Calculated properties

DFT-r2SCAN predicts that ZnHf3 [Pmm2] has a density of states within about 0.2 eV of the Fermi level of 0.746 states/eV per atom and a mean Fermi velocity of 2.297 10⁵ m/s.

GLLB-SC gives GeC3O8 [C2] (+4.5% isotropic strain within the (001) plane) a hole mass (harmonic mean over directions) of 2.067 m_e.

DFT-PBEsol predicts that HfZrSr2O6 [P4mm] has a volume of 14.0 Å³ per atom.

PET-OMat-S (machine-learned potential) gives MoTa [R-3m] an energy of formation of -0.11 eV per atom.

SevenNet-l3i5 (machine-learned potential) gives hafnium oxide [P4_2/nmc] (+0.8% isotropic strain within the (001) plane) an energy relative to the unstrained cell of 2.520 meV/atom and a mean in-plane stress, positive in tension of 4.452 GPa.

PBE+D4 gives CuAgCl2 [P3m1] (at 2 GPa) (remark: without LO-TO splitting) a top optical phonon of 293 cm⁻¹.

HSE06@PBE gives Mg6SeTe5 [Cmmm] (+0.8% isotropic strain within the (001) plane) a calculated smallest direct gap of 1.183 eV.

r²SCAN+D3(BJ) gives Sn3S5Se [P3m1] a volume of 23.5 Å³ per atom.

PET-OMat-S (machine-learned potential) predicts that WNbTiHfN4 [P2/m] (remark: without LO-TO splitting) has a top optical phonon of 589 cm⁻¹.

DFT-PBEsol gives CuTh2 [I4/mcm] a lowest optical phonon at the zone centre (negative if imaginary) of 35.70 cm⁻¹.

PBE+D3(BJ) predicts that CdMgPI [P3m1] (-0.5% isotropic strain within the (0001) plane) has a lowest optical phonon at the zone centre (negative if imaginary) of 32.46 cm⁻¹.

r²SCAN+rVV10 predicts that tantalum disilicide [I4/mmm] has a volume of 14.5 Å³ per atom. Experimentally, TaSi2 (P6422) has a volume of 14.47 Å³/atom (diffraction).

DFT-PBE gives GaInNAs [P3m1] (uniaxially strained by +1.2% along [1-100]) a density of states at the Fermi level of 0.344 states/eV per atom.

r²SCAN+D4 gives orthorhombic SiS2 [Ibam] (+1.6% biaxial strain in the (001) plane) a hole mass (harmonic mean over directions) of 1.711 m_e, an energy relative to the unstrained cell of 0.854 meV/atom and a mean in-plane stress, positive in tension of 0.320 GPa.

LDA (VWN) gives a sheet of Sn3S2Se4 a calculated smallest direct gap of 1.204 eV.

DFT-PBEsol predicts that cubic perovskite lead metastannate has a density of 9.173 g/cm³, a mean distance to the nearest neighbour of 2.206 Å, a lattice constant a of 4.075 Å and a mean distance from the Pb site to its 12 nearest neighbours of 2.882 Å. Experimentally, PbSnO3 (phase not stated) has a density of 8.1 g/cm³.

PBE+D3(BJ) predicts that gallium phosphide [F-43m] (lattice fixed to that of InP) has a shear modulus (Hill average) of 37.04 GPa, a Young's modulus (Hill average) of 74.27 GPa, an elastic constant C11 of 66.56 GPa, an elastic constant C12 of 4.05 GPa, an elastic constant C44 of 41.48 GPa and a Poisson's ratio (Hill average) of 0.003. As measured, unstrained GaP (zincblende, F-43m) has a shear modulus of 58 GPa (isotropic polycrystal average), a Young's modulus of 142.9 GPa (isotropic polycrystal average) and a Poisson's ratio of 0.307.

PW91 predicts that SiC [P-6m2] (remark: doubtful: it includes the strain energy of another functional's geometry) has an energy of formation of 1.07 eV per atom. As measured, SiC (β, cubic, F-43m) has a formation enthalpy of -65 kJ/mol (298 K).

DFT-PBE gives copper gallium diselenide [P6_3/mmc] (-3% isotropic strain within the (0001) plane) (remark: doubtful) a density of states within about 0.2 eV of the Fermi level of 0.078 states/eV per atom.

DFT-r2SCAN predicts that Al3CuRu4Nb2 [Amm2] (-0.8% isotropic strain within the (010) plane) has a calculated band gap of 0.00 eV.

DFT-PBEsol gives Sn2Pb3SeTe4 [Cm] a calculated band gap of 0.19 eV.

DFT-PBEsol predicts that NiSi [Fm-3m] has a density of states within about 0.2 eV of the Fermi level of 0.568 states/eV per atom, a mean Fermi velocity of 8.158 10⁵ m/s and an energy relative to the Pmmn structure of 511.5 meV/atom.

rev-vdW-DF2 predicts that Al2Se2Te [R3m] (on the lattice of Ga2Se2Te) has a density of states within about 0.2 eV of the Fermi level of 0.208 states/eV per atom.

DFT-r2SCAN predicts that AlCrB3 [Cm] has a calculated band gap of 0.00 eV.

DFT-r2SCAN predicts that AlB2N3 [Amm2] has a calculated smallest direct gap of 2.949 eV.

DFT-r2SCAN gives HgY [Fm-3m] a density of states within about 0.2 eV of the Fermi level of 1.133 states/eV per atom, a mean Fermi velocity of 4.239 10⁵ m/s and an energy relative to the CsCl type structure of 237.3 meV/atom.

PBE0@PBE gives cubic double perovskite cesium silver antimony iodide a calculated band gap of 1.60 eV.

DFT-PBEsol gives CoAgCu2 [P2] a net moment of 0.38 μB per atom.

DFT (LDA) predicts that LuMo6S8 [R-3] (+1.2% biaxial strain in the (0001) plane) (remark: doubtful) has a density of states within about 0.4 eV of the Fermi level of 0.277 states/eV per atom.

MACE-MPA-0 (machine-learned potential) predicts that Ti2HfSr3O9 [P-3m1] has a lowest optical phonon at the zone centre (negative if imaginary) of -45.68 cm⁻¹.

GFN1-xTB (tight binding) gives TaMo3S8 [P-6m2] (+3% biaxial strain in the (0001) plane, other dimensions held) (remark: doubtful: it relaxed to a cell whose proportions differ from the given one's by over 8%) a density of states within about 0.4 eV of the Fermi level of 0.233 states/eV per atom, an energy relative to the unstrained cell of 18.68 meV/atom and a mean in-plane stress, positive in tension of 5.245 GPa.

DFT-PBEsol gives Mo2HfN3 [P6_3/mmc] (+2% isotropic strain within the (11-20) plane) a density of states within about 0.4 eV of the Fermi level of 0.345 states/eV per atom, an energy relative to the unstrained cell of 17.43 meV/atom and a mean in-plane stress, positive in tension of 13.57 GPa.